Within PET-OMAD-S (machine-learned potential), Hg6S3SeTe2 (P3m1, no. 156) is found to have a formation energy of -0.14 eV/atom.
Within PBEsol, Ni2AgCu (Fm-3m) is found to have a volume per atom of 12.2 A^3/atom.
A nanosheet of Ga2SeS (under an in-plane biaxial strain of +1%) was studied in LDA, where its average nearest-neighbor distance ⟨dNN⟩ equals 2.377 angstrom, its thickness between the outermost atoms equals 4.610 angstrom, its distance from gallium to the closest atom in its first coordination shell equals 2.343 angstrom and its distance from Ga to its farthest first-shell neighbor equals 2.419 angstrom.
β-brass (CuZn) (Pm-3m, no. 221) was studied in r2SCAN, where its bulk elastic modulus equals 132 GPa. Experimentally, CuZn (Pm-3m) has a bulk modulus of 116 GPa.
Within GLLB-SC, PbSi5C6 (P3m1, no. 156) is found to have a me* of 0.53 m_0.
Within MACE-MPA-0 (machine-learned potential), BiScO3 (R3c, no. 161) is found to have a volume per atom of 14.2 A^3/atom. When BiScO3 (C2) is measured, the volume is 13.73 Å³/atom (diffraction).
tetragonal PbTiO3 (P4mm) (at 16 GPa) was studied in PBE, where its lowest zone-center optical phonon frequency (negative if imaginary) equals 20.97 cm-1, its direction-averaged optical dielectric constant equals 8.076 and its orientationally averaged refractive index in the long-wavelength limit equals 2.842. In the lab, PbTiO3 (P4mm) at ambient pressure shows an electronic permittivity of 7 (300 K). In the lab, PbTiO3 (tetragonal, P4mm) at ambient pressure shows a refractive index of 2.75 (at 589 nm).
Within PBEsol, Na4FeO3 (Cc) (+2% uniaxial strain along [001]) is found to have a me* of 0.45 m_0.
Mg2ZnO3 (P-3m1, no. 164) (uniaxial ε_[0001] = +3%, ε⊥ = 0) was studied in HSE06@PBE, where its computed Eg^dir equals 4.472 eV.
Within LDA, W2SSe3 (P-3m1) (at 1.5 GPa) is found to have a computed Eg^dir of 1.044 eV.
NbMoN2 (P-3m1, no. 164) (ordered P-3m1 structure with 25% unlike-atom pairs) was studied in rev-vdW-DF2, where its density of electronic states g(E) within roughly 0.4 eV on either side of the Fermi level equals 0.406 states/eV per atom.
InAlAsP (Pmm2, no. 25) was studied in PBE0@PBE, where its computed Eg^dir equals 2.189 eV.